Calculated properties

compound; space group; system; experiment; theory; calculated band gap E_g [eV]
rhombohedral ordered ZnS0.5Te0.5; #160; -; ZnS0.5Te0.5 (alloy): band gap 2.36 eV; HSE06@PBE; 1.04
orthorhombic Ti2VMoSi8; #21; +4.5% shear strain between [100] and [001]; -; PBE; 0.00
CoAgCu; Imm2; at 6 GPa; -; PBEsol; 0.00
trigonal BaSr2S3; #164; -; -; PBE0@PBE; 3.91
PbCdSSe; P4/mmm; -; -; rev-vdW-DF2; 0.00
trigonal ordered InP0.5As0.5; #156; P3m1 order with 33% unlike pairs; -; PBEsol; 0.00
rhombohedral CoIrNi2Si8; #166; -1% uniaxial strain along [0001]; -; r²SCAN; 0.00
hexagonal SnHgS2; #187; -; -; HSE06; 0.77
monoclinic ordered Ge0.5Si1.5C3; #8; -2.4% biaxial strain in the (010) plane; -; optB88-vdW; 0.00
SnZnS2; -; free-standing 2D crystal; -; PBE0@PBE; 3.10
half-Heusler TiNiSi; -; -; -; WC; 0.77
orthorhombic SnHfN2; #46; -; -; GLLB-SC; 2.64
rhombohedral ordered InAl0.5Ga0.5O3; #146; +1.6% biaxial strain in the (0001) plane; -; PBE+D3; 1.88
tetragonal ordered Mg0.5Zn0.5O; #122; -; Mg0.5Zn0.5O (alloy): band gap 4.5 eV (film, metastable solid solution); PBEsol; 1.93
monoclinic GaAl2Sb3; #9; -; -; LDA; 0.91
hexagonal ordered GaSe0.5S0.5; #187; at 3 GPa; -; HSEsol; 1.65
trigonal ordered W0.5Mo0.5Se2; #164; +1.5% biaxial strain in the (0001) plane; W0.5Mo0.5Se2 (monolayer, P63/mmc): optical gap 1.57 eV (monolayer, 300 K, photoluminescence); rev-vdW-DF2; 0.79
hexagonal calcium telluride; #194; -; CaTe (Fm-3m): optical gap 4.1 eV; r2SCAN0; 3.72
Cu12Sn2SiGe; Fmm2; -3% biaxial strain in the (010) plane, other dimensions held; -; PBE; 0.00
orthorhombic ordered Co2Hf0.5Zr0.5Si2; #65; +5.4% shear strain between [010] and [100]; -; PBE; 0.00
monoclinic zirconium molybdate; #15; -; -; PBE; 2.83
rhombohedral HfSi2N4; #160; -; -; PBEsol; 2.31
monoclinic Pt3PdGe2Si2; #6; +0.8% uniaxial strain along [100]; -; PBEsol; 0.00
molybdenum diselenide; -; free-standing 2D crystal; -; HSE06@PBE; 2.05